Computed values

According to PBEsol, MgS2Sn in No. 166 (under an applied pressure of 1.5 GPa) has a cell volume per atom of 20 Å^3/atom.
At the AM05 level, CaC2 in I4/mmm (+3% biaxial strain in the (001) plane) shows a cell volume per atom of 17 Å^3/atom. In experiments on unstrained CaC2 (P-1), the volume is 16.32 Å³/atom (diffraction).
At the PBEsol level, IrLaPdSb2 in No. 129 (-1.5% uniaxial deformation along [001]) shows a cell volume per atom of 22 Å^3/atom.
At the PBEsol level, PdSb2U in No. 129 shows a cell volume per atom of 22 Å^3/atom.
At the SevenNet-0 (machine-learned potential) level, Ba2AlTaO6 (barium aluminum tantalate) in No. 225 shows a cell volume per atom of 13 Å^3/atom.
According to HSE06, Ag3AsS4 (silver thioarsenate) in No. 31 (under an applied pressure of 1.5 GPa) has a cell volume per atom of 22 Å^3/atom. Measurements on Ag3AsS4 (Pmn21) at ambient pressure find a volume of 22.33 Å³/atom (diffraction).
At the SOGGA11 level, AgBa2LiP2 in No. 187 shows a cell volume per atom of 27 Å^3/atom.
According to rVV10, C4H10N2O4 in No. 56 (+2% (010) biaxial strain) has a cell volume per atom of 9 Å^3/atom. In the lab, unstrained C4H10N2O4 (Pccn) shows a volume of 8.60 Å³/atom (293 K, diffraction).
At the PBEsol level, CsNa2NbO4 in I-42m shows a cell volume per atom of 18 Å^3/atom.
According to MACE-MPA-0 (machine-learned potential), AsBaSb in No. 11 (-1% uniaxial deformation along [001]) has a cell volume per atom of 33 Å^3/atom.
At the PBEsol level, ClCuLaNb2O7 in No. 123 shows a cell volume per atom of 14 Å^3/atom.
At the MS-PBEl level, Pb5S5SeSn in No. 6 (-1% uniaxial deformation along [100]) shows a cell volume per atom of 27 Å^3/atom.
At the LDA level, HgGeSe in Pmn21 (+2.4% biaxial strain in the (001) plane) shows a cell volume per atom of 25 Å^3/atom.
According to LDA, BaBi2Ge in No. 63 has a cell volume per atom of 31 Å^3/atom.
At the rVV10 level, C4Cl3CoGeO4 in No. 146 (under an applied pressure of 0.5 GPa) shows a cell volume per atom of 18 Å^3/atom.
At the PBEsol level, Cl4CsH2Rb in No. 97 (under an applied pressure of 0.5 GPa) shows a cell volume per atom of 26 Å^3/atom.
At the PBEsol level, SnSi4Ge5 in Imm2 shows a cell volume per atom of 23 Å^3/atom.
At the r2SCAN level, Cd3STe2 in No. 156 shows a cell volume per atom of 32 Å^3/atom.
According to r2SCAN+rVV10, CoF6Ga in No. 148 has a cell volume per atom of 11 Å^3/atom.
According to r2SCAN, Al3Np in No. 221 (+1.5% uniaxial deformation along [110]) (remark: not the ground state) has a cell volume per atom of 19 Å^3/atom.
At the PBEsol level, β-lutetium pyrosilicate (under an applied pressure of 3 GPa) shows a cell volume per atom of 12 Å^3/atom. In the lab, Lu2Si2O7 (C2/m) at ambient pressure shows a volume of 12.51 Å³/atom (293 K, diffraction).
According to PBEsol, N4Sc2Ti3 in No. 164 has a cell volume per atom of 11 Å^3/atom.
At the vdW-DF-cx level, Bi2CF2 in No. 164 shows a cell volume per atom of 17 Å^3/atom.
According to PET-OMat-S (machine-learned potential), La8S3Sb2Sc2Se in No. 12 has a cell volume per atom of 30 Å^3/atom.